How well do first-principles methods describe C5H4BF3N2O3 (Pca21)?

Volume. In the lab it is 11.24 Å³/atom (173 K, diffraction). Calculations give 10.7 Å³/atom with r2SCAN+rVV10.